NaCdBi in #216 by HSE => formation energy -0.28 eV atom⁻¹
dinickel orthosilicate (Ni2SiO4) in #227 by SevenNet-0 (machine-learned potential) (remark: without LO-TO splitting) => maximum zone-center phonon frequency (no LO-TO splitting) 781 cm⁻¹; vs observed: highest zone-centre phonon = 849 cm⁻¹ (spinel, Raman)
La2NiAs2 in #139 by MACE-MPA-0 (machine-learned potential) (remark: without LO-TO splitting) => maximum zone-center phonon frequency (no LO-TO splitting) 293 cm⁻¹
TaRhCu2 in #139 by GGA-PBEsol => electronic DOS in a window of about ±0.2 eV centered on the Fermi energy 0.607 states/eV per atom, ⟨vF⟩ 3.688 10⁵ m/s, Hill-averaged shear modulus GH 70.31 GPa, Hill-averaged Young's modulus 190.8 GPa, elastic stiffness constant C11 300.1 GPa, elastic stiffness constant C12 226.4 GPa
CsMgAgSe2 in #67, on the lattice of CsMgAgS2 by GGA-PBEsol => calculated Eg (direct) 2.001 eV
ScSbSe in P4/nmm, +4.5% uniaxial strain along [001] by MACE-MPA-0 (machine-learned potential) => lowest q = 0 optical phonon frequency ν_opt (minus sign if imaginary) 51.71 cm⁻¹
Y3CuO6 in #10 by GGA-PBEsol => cell volume per atom 12.4 A^3/atom
NaMgBN2 in #119 by DFT-LDA => electron effective mass m* 0.46 m_0